Simulation summary

We ran r2SCAN on InY2ScO6 in R3, no. 146 and found that its calculated density is 5.420 g/cm3, its avg. NN distance r_NN is 2.131 Å, its lattice parameter along the a axis is 5.610 Å, its c is 14.62 Å and its average nearest-neighbor distance at the 6-coordinate Y site is 2.294 Å.
We ran PBE on Al2CO in P-6m2 and found that its calculated density is 3.175 g/cm3, its avg. NN distance r_NN is 2.007 Å, its lattice parameter along the a axis is 3.475 Å, its c is 4.098 Å and its average nearest-neighbor distance at the 4-coordinate Al site is 2.017 Å. In the lab, Al2CO (wurtzite type, P63mc) shows a density of 3.09 g/cm³ (X-ray density, x-ray diffraction).
When Li2BiNbO6 in R-3 is calculated with PBE, the calculated density is 5.905 g/cm3, the avg. NN distance r_NN is 1.988 Å, the lattice parameter along the a axis is 5.266 Å, the c is 14.46 Å and the average nearest-neighbor distance at the 6-coordinate Bi site is 2.136 Å.
We ran PBEsol on HfZrSe4 in Pc and found that its calculated density is 7.205 g/cm3, its avg. NN distance r_NN is 2.647 Å, its lattice parameter along the a axis is 6.264 Å, its length of lattice vector b is 6.658 Å, its c is 6.538 Å and its lattice angle β of the conventional cell is 98.12 deg.
When Sr2ScBiO6 in P4/mmm is calculated with PBE, the calculated density is 5.949 g/cm3, the avg. NN distance r_NN is 2.220 Å, the lattice parameter along the a axis is 4.188 Å, the c is 8.357 Å and the average nearest-neighbor distance at the 6-coordinate Bi site is 2.084 Å.
We ran PBE on Al2GaInSb4 in P1, no. 1 (P1-type order, 58% pairs of dissimilar atoms) and found that its calculated density is 4.766 g/cm3, its avg. NN distance r_NN is 2.714 Å, its lattice parameter along the a axis is 7.736 Å, its length of lattice vector b is 8.945 Å and its c is 8.948 Å.
We ran PBEsol on ordered Mg0.75Cd0.25 in Pm-3m, no. 221 (+2.4% [001] uniaxial strain) and found that its calculated density is 3.584 g/cm3, its avg. NN distance r_NN is 3.086 Å, its minimum first-shell distance around Mg is 3.086 Å, its d_max from Mg to its first coordination shell is 3.137 Å and its average strain perpendicular to the loading direction is -0.889 %.
We ran PBEsol on GaCuCs2Cl6 in Fm-3m, no. 225 and found that its calculated density is 4.206 g/cm3, its avg. NN distance r_NN is 2.655 Å, its lattice parameter along the a axis is 9.886 Å and its average nearest-neighbor distance at the 6-coordinate Cu site is 2.506 Å.
When Pb3GeSi2N8 in Pm, no. 6 is calculated with PBEsol, the calculated density is 7.263 g/cm3, the avg. NN distance r_NN is 1.877 Å, the lattice parameter along the a axis is 8.394 Å, the length of lattice vector b is 3.218 Å, the c is 8.407 Å and the lattice angle β of the conventional cell is 119.7 deg.
When Ga3B3N4Sb2 in P-6m2, no. 187 is calculated with rev-vdW-DF2, the calculated density is 4.319 g/cm3, the avg. NN distance r_NN is 2.055 Å, the lattice parameter along the a axis is 3.558 Å, the c is 18.98 Å and the average nearest-neighbor distance at the 3-coordinate Sb site is 2.054 Å.
When GaInTe3 in P63/mmc, no. 194 is calculated with r2SCAN, the calculated density is 5.845 g/cm3, the avg. NN distance r_NN is 2.835 Å, the lattice parameter along the a axis is 4.553 Å, the c is 17.96 Å and the average distance from the Te site to its first coordination shell is 2.917 Å.
When Mg3Pd5 in Pbam, no. 55 is calculated with PBE, the calculated density is 7.933 g/cm3, the avg. NN distance r_NN is 2.683 Å, the lattice parameter along the a axis is 5.517 Å, the length of lattice vector b is 10.77 Å, the c is 4.264 Å and the average nearest-neighbor distance at the 12-coordinate Mg site is 2.848 Å. When it is measured, a = 5.427, b = 10.588, c = 4.13 Å (powder X-ray diffraction, on the paper's own axes).
We ran PBE on Ge2SnTiO6 in Amm2, no. 38 and found that its calculated density is 5.070 g/cm3, its avg. NN distance r_NN is 1.921 Å, its lattice parameter along the a axis is 7.752 Å, its length of lattice vector b is 5.717 Å, its c is 6.027 Å and its average nearest-neighbor distance at the 5-coordinate Ge site is 2.319 Å.
When NbHfCN in P2/m, no. 10 is calculated with r2SCAN, the calculated density is 10.75 g/cm3 and the avg. NN distance r_NN is 2.244 Å.
We ran PBEsol on Al2B2N3P in Amm2 and found that its calculated density is 3.122 g/cm3, its avg. NN distance r_NN is 1.770 Å, its lattice parameter along the a axis is 3.003 Å, its length of lattice vector b is 5.953 Å, its c is 8.841 Å and its average nearest-neighbor distance at the 4-coordinate Al site is 1.968 Å.
When CrMo2N3 in R32, no. 155 is calculated with PBEsol, the calculated density is 8.587 g/cm3, the avg. NN distance r_NN is 2.069 Å, the lattice parameter along the a axis is 4.829 Å and the c is 16.42 Å.